Calculated properties

cubic Laves phase SrPd2 (Fd-3m), pH: 7 / a Pourbaix diagram (r2SCAN, with tabulated energies of ions and oxides) / Gibbs free energy relative to the stable Pourbaix phases at 1.23 V and pH 7: 2.57 eV/atom / mole fraction of constituent elements other than O and H leached or evolved as gas at 1.23 V, pH 7: 33 % / V(O-containing solid products)/V(parent) at pH 7, E = 1.23 V: 0.8
tetragonal ILiRb2Se (P4/nmm, tetragonal) / r2SCAN / mean atomic volume: 35.8 Å3/atom
trigonal Br2Pb2Se (P-3m1, trigonal) / r2SCAN+rVV10 / net magnetic moment μ: 0.00 μB/atom
tetragonal Mo2Se2Ta3 (I4/mmm, tetragonal) / vdW-DF3-opt2 / calculated density: 11.66 g/cc / formation energy with respect to competing phases: 50 meV per atom / total DOS at the Fermi energy: 0.41 per eV per atom
spinel magnesium indium oxide / r2SCAN / pressure coefficient of the mean refractive index: -2.36 10⁻³ per GPa / maximum stress-optic constant C: 3.5 per TPa / maximum acousto-optical figure of merit n⁶p²/(ρv³) for longitudinal sound waves: 1.19 10⁻¹⁵ s³/kg / maximum Brillouin figure of merit n⁷p²/(ρv): 23.0 10⁻⁹ m² s/kg
tetragonal AuSi3Sr (I4mm, tetragonal) / r2SCAN / shear elastic modulus: 46 GPa / Young's modulus: 119 GPa
Hg2O (C2/c), temperature: 600, doping: 20 / a relaxation time of 10 fs in r2SCAN with spin-orbit coupling / (S²σ)_max for electron doping (CRTA, τ = 10 fs, T = 600 K): 8.2 μW/(cm K²) / maximum p-type power factor at 600 K (τ = 10 fs): 40.3 μW/(cm K²)
orthorhombic Al2O5Si (Pnnm, orthorhombic) / r2SCAN / effective mass of electrons: 0.47 mₑ
orthorhombic AsN3Zn2 (Cmc21, orthorhombic) / a calculation of effective masses (r2SCAN on HSE06's structure, without spin-orbit coupling) / minimum eigenvalue of the hole effective-mass tensor: 0.75 mₑ / hole effective mass in the heaviest direction: 1.68 mₑ / VB1–VB2 splitting at the VBM: 0.53 eV / smallest r²SCAN direct gap between the first and second conduction bands near the band edge: 2.26 eV / minimum VB1–VB2 splitting over states near the VBM: 0.26 eV
orthorhombic AuNaTe (Pnma, orthorhombic) / r2SCAN+rVV10 / mean atomic volume: 27.7 Å3/atom; vs experiment: AuNaTe (P63/mmc): volume 25.54 Å³/atom (diffraction)
orthorhombic DyLiO4Si (Pnma, orthorhombic) / r2SCAN / mean atomic volume: 11.9 Å3/atom
ZB gallium arsenide / r2SCAN / mean atomic volume: 22.8 Å3/atom; vs experiment: volume 22.59 Å³/atom (diffraction)
orthorhombic BNaO4Zr (Pnma, orthorhombic) / HSE06 / computed band gap: 5.55 eV
orthorhombic MgNa2SnTe4 (Pmn21, orthorhombic) / HSE06 / computed minimum direct band gap: 1.66 eV / computed band gap with SOC: 1.52 eV
KBe2Br3Cl2 (C2) / PBEsol / mean atomic volume: 25.7 Å3/atom
C15 Laves phase CeIr2 / r2SCAN / ΔEf: -0.82 eV/atom
orthorhombic LaSBr (lanthanum sulfide bromide) (Pnma, orthorhombic) / r2SCAN / calculated density: 5.21 g/cc / formation energy with respect to competing phases: 20 meV per atom / E_coh per atom: 5.17 eV/atom; vs experiment: LaSBr (CeSI type, orthorhombic, Pbca): density 4.72 g/cm³ (X-ray density)
orthorhombic Sb2Sn3Te3 (Amm2, orthorhombic) / r2SCAN / computed minimum direct band gap: 0.17 eV
TiSi2-type titanium digermanide / r2SCAN+rVV10 / mean atomic volume: 15.7 Å3/atom; vs experiment: volume 15.97 Å³/atom (diffraction)
tetragonal FrLiN6 (I-42d, tetragonal) / r2SCAN+rVV10 / mean atomic volume: 18.9 Å3/atom
rhombohedral B4Hg6O9 (R3, rhombohedral) / HSE06 / computed minimum direct band gap: 4.04 eV
orthorhombic Bi2Li4O5 (Cmcm, orthorhombic) / r2SCAN / ΔEf: -1.67 eV/atom
orthorhombic B2LaN3 (Cmc21, orthorhombic) / r2SCAN / mean atomic volume: 11.3 Å3/atom
tetragonal CaCuF4 (I4/mcm, tetragonal) / PBEsol+U (remark: without LO-TO splitting) / top zone-centre optical mode: 499 1/cm
hexagonal AlGaIn2O6 (P-6m2, hexagonal) / DD-r2SCANH with spin-orbit coupling / excess of the smallest direct bandgap over the fundamental bandgap at the DD-r2SCANH level: 0.31 eV
CsNbB2O6 (Cm) / r2SCAN / high-frequency dielectric constant: 3.22 / lowest optical phonon frequency at Γ: 55 1/cm / ω_max(Γ) with LO–TO splitting: 1494 1/cm / average polar-mode frequency ⟨ω⟩: 108 1/cm
triclinic AlNaO4Si (P1, triclinic) / r2SCAN, on the structure from r2SCAN+rVV10, of the electrons alone, at long wavelengths / index of refraction computed with r²SCAN: 1.498 / r²SCAN-calculated refractive index anisotropy Δn: 0.023; vs experiment: AlNaO4Si (nepheline, P63): size of the birefringence 0.004; AlNaO4Si (nephelite, P63): refractive index 1.537 (at 589 nm, single value)
tetragonal AsTiZr (I4/mmm, tetragonal) / r2SCAN+rVV10 / calculated density: 6.75 g/cc / formation energy with respect to competing phases: -87 meV per atom / E_coh per atom: 5.78 eV/atom / total DOS at the Fermi energy: 0.46 per eV per atom
Ra2MgCl6 (Fm-3m), gap: HSE06, wavelength: 589, thickness: 500 / r2SCAN+rVV10 with independent particles and HSE06's gap, at long wavelengths / independent-particle refractive index in the long-wavelength limit: 1.81 / IPA birefringence Δn(0) in the static limit: 0.000
orthorhombic PoSeY (Immm, orthorhombic) / r2SCAN+rVV10, for the best-conducting or the mean polarisation / energy ħω_pl of the lowest plasma resonance (highest-conductivity or mean polarisation): 15.88 eV
rhombohedral La4CH2Br2 (R-3m, rhombohedral) / r2SCAN / root-mean-square Fermi speed ⟨v_F²⟩^(1/2): 3.23 10⁵ m/s / intermediate plasma frequency ωp normalized to the smallest ωp: 3.0
rhombohedral N2ThZn (R-3m, rhombohedral) / HSE06 / computed band gap: 3.09 eV